First-principles data

| crystal | symmetry | case | functional | remark | electron work function [eV] | experimental value |
|---|---|---|---|---|---|---|
| Li2CdSb | - | (110) film, ~7 Å thick | PBEsol | - | 3.91 | - |
| NbWMo2 | No. 216 | (110) face, d_slab = 6.7 Å | PBEsol | - | 4.77 | - |
| VPdTe4 | No. 8 | sheet, 2 layers thick | HSE06+D3(BJ) | doubtful | 4.80 | - |
| Y3Sb2Se | No. 164 | (11-20) face, d_slab = 4.2 Å | r²SCAN+D3(BJ)-ATM | - | 3.27 | - |
| HfAuCuZn | No. 216 | (110) face, d_slab = 8.9 Å | LDA | - | 4.40 | - |
| Ni3AgSn2Sb | Cm | (010) surface, 8.2 Å film | HSE06 | - | 4.64 | - |
| Ti3Co2Ga3 | No. 189 | (10-10) face, d_slab = 5.7 Å | HSE06 | - | 4.33 | - |
| Ba3SnCl2 | No. 71 | (100) face, d_slab = 9.5 Å | PBEsol | - | 2.43 | - |
| NiCu8 | No. 139 | (001) face, d_slab = 5.3 Å | AM05 | - | 4.46 | - |
| Sn3Se4 | - | point defect Ga_Sn (site 1 of 2) in a sheet, substituted fraction x = 1/12 | HSE06 | doubtful: the cells may differ in a second way, such as a distortion that only some of them made, so their differences needn't come from the stated change | 5.56 | - |
| ZrTi2C3 | No. 139 | (110) face, d_slab = 8.9 Å | LDA | - | 4.51 | - |
| Ti6ZnAs2 | P-62m | (10-10) surface, 11.9 Å film | HSE06 | - | 3.71 | - |
| Ru4PdSi5 | No. 123 | (101) face, d_slab = 11.4 Å | PBEsol | - | 4.87 | - |
| Y2RhSn | No. 11 | (010) face, d_slab = 7.7 Å | optB88-vdW | - | 3.59 | - |
| CoMoAs2 | No. 194 | (10-10) face, d_slab = 14.8 Å | r2SCAN | - | 4.88 | - |
| Yb5Si3 | P63/mcm | (10-11) surface, 9.5 Å film | PBEsol | - | 2.85 | - |
| Au | R-3m | (0001) surface, 7.1 Å film | r2SCAN | doubtful | 5.22 | Au (fcc, Fm-3m): work function = 5.33 eV |
| double perovskite Sr2CeIrO6 | - | (010) face, d_slab = 11.7 Å | PBEsol | - | 4.11 | - |
| ordered Ba0.5Sr0.25Ca0.25 | No. 99 | (110) face, d_slab = 10.1 Å | HISS+SOC | - | 2.45 | - |
| Ni2AlP | No. 14 | (001) face, d_slab = 7.8 Å | vdW-DF3-opt1 | - | 4.78 | - |
| TiCo2Al3 | No. 123 | (110) face, d_slab = 7.9 Å | PBEsol | - | 4.56 | - |
| La7Bi3N2 | No. 65 | (100) face, d_slab = 7.7 Å | HISS | - | 2.63 | - |
| SrPtIn | Pnma | (010) surface, 9.1 Å film | r2SCAN | - | 3.15 | - |
| UCuSb2 | No. 129 | (100) face, d_slab = 8.6 Å | LDA | - | 4.22 | - |